* ruthenium dioxide (RuO₂) in P4₂/mnm: optB88-vdW density of states within about 0.2 eV of the Fermi level 0.559 states/eV per atom
* rock-salt barium sulfide, -1% biaxial strain in the (001) plane: PBE+D3 (remark: doubtful) mean electron effective mass 0.40 electron masses
* cobalt monoboride (CoB) in Pnma: DFT-LDA volume 7.4 Å³ per atom [lab value: volume 7.86 Å³/atom (diffraction)]
* SrGaGeH in P3m1, +3% biaxial strain in the (0001) plane: MS2 volume 19.9 Å³ per atom
* PtCu₂ in I4/mmm: r2SCAN meta-GGA density of states within about 0.2 eV of the Fermi level 0.343 states/eV per atom, mean Fermi velocity 8.450 10⁵ m/s, Drude plasma energy (mean over directions) 7.242 eV, Drude plasma energy (in the basal plane) 7.472 eV, Drude plasma energy (along c) 6.760 eV, resistivity times mean free path, ρλ (mean over directions) 8.188 10⁻¹⁶ Ω m²
* cubic SrF2 in Fm-3m: DFT (PBEsol) Poisson's ratio (Hill average) 0.296, longitudinal speed of sound in a polycrystal 5.236 km/s, transverse speed of sound in a polycrystal 2.816 km/s, elastic Debye temperature 371.6 K [lab value: Poisson's ratio 0.289 (fluorite, 300 K, Hill average of single-crystal constants, ultrasonic pulse), longitudinal speed of sound 5.228 km/s (260 K, Hill average of single-crystal elastic constants), transverse speed of sound 2.856 km/s (fluorite, 295 K, Hill average of single-crystal constants, ultrasonic pulse), Debye temperature 378 K (cubic, single crystal)]
* C15 ZrV₂ in Fd3̄m, on the lattice of ZrMo2: r2SCAN meta-GGA density of states within about 0.2 eV of the Fermi level 2.724 states/eV per atom
* tetragonal rutile tin dioxide, +2.25% biaxial strain in the (001) plane: DFT (PBE) mean electron effective mass 0.16 electron masses [lab value: unstrained SnO2 (P42/mnm): electron mass 0.3 m_e (density-of-states)]
* cesium sodium bismuth chloride (Cs₂NaBiCl₆) in Fm3̄m: r2SCAN+rVV10 theoretical smallest direct gap 4.347 eV
* CsCl-type LiAg: DFT (PBE) bulk modulus 42 GPa
* AlB2-type TiB2 in P6/mmm: PET-OMAD-S (machine-learned potential) elastic constant C44 238.9 GPa, Poisson's ratio (Hill average) 0.118, longitudinal speed of sound in a polycrystal 11.17 km/s, transverse speed of sound in a polycrystal 7.354 km/s, elastic Debye temperature 1180 K [lab value: C44 263.2 GPa (single crystal, 300 K, rectangular parallelepiped resonance), Poisson's ratio 0.11 (polycrystal), longitudinal speed of sound 11.3 km/s (ceramic, elastic shock wave velocity), transverse speed of sound 7450 m/s (ceramic, ultrasonic), Debye temperature 820 K (calorimetric, low temperature, acoustic modes only convention, low-temperature heat capacity)]
* hcp Cd in P63/mmc, at 4 GPa: DFT (PBEsol) (remark: doubtful: the cell's symmetry or starting geometry may have kept it from a lower structure) density of states within about 0.2 eV of the Fermi level 0.295 states/eV per atom, mean Fermi velocity 11.45 10⁵ m/s
* SnGe in P63mc: DFT (PBEsol) density of states within about 0.2 eV of the Fermi level 0.043 states/eV per atom
* GaBP₂ in P4̄m2: DFT (PBEsol) (remark: without LO-TO splitting) highest zone-center phonon frequency 676 cm⁻¹
* WRu₂Al in Fm3̄m: r2SCAN+SOC density of states within about 0.2 eV of the Fermi level 0.977 states/eV per atom, mean Fermi velocity 2.268 10⁵ m/s
* ordered AlP₀.₇₅As₀.₂₅ in P4̄m2, on the lattice of Ga4P3As: HSE06@PBE theoretical smallest direct gap 2.167 eV
* trinickel phosphide (Ni₃P) in P6₃22: r2SCAN meta-GGA volume 12.1 Å³ per atom [lab value: Ni3P (I-4): volume 10.98 Å³/atom (diffraction)]
* InAuPdAg in P3m1: DFT (PBEsol) formation energy -0.08 eV per atom
* CV₂ in P3̄m1: DFT (PBEsol) resistivity at 300 K 28.1 μΩ cm
* VNbCO in P3m1: DFT (PBEsol) density 7.236 g/cm³, mean distance to the nearest neighbour 2.106 Å, lattice constant a 2.899 Å, lattice constant c 5.417 Å, mean distance from the O site to its 7 nearest neighbours 2.262 Å
* Ga₂AlAs₃ in I4̄m2, +1.5% uniaxial strain along [100]: PET-MAD-S 1.6 (machine-learned potential) volume 23.0 Å³ per atom
* ordered Sc₀.₅In₀.₅N in P4/mmm, at 6 GPa: DFT (PBEsol) (remark: doubtful) hole mass (harmonic mean over directions) 0.505 m_e
* Al₃P₂N in Imm2: TPSS mean electron effective mass 0.35 electron masses
* hexagonal gallium nitride, -1.5% biaxial strain in the (0001) plane: CHGNet 0.3.0+D3(BJ) (machine-learned potential) energy relative to the unstrained cell 5.017 meV/atom, mean in-plane stress, positive in tension -4.718 GPa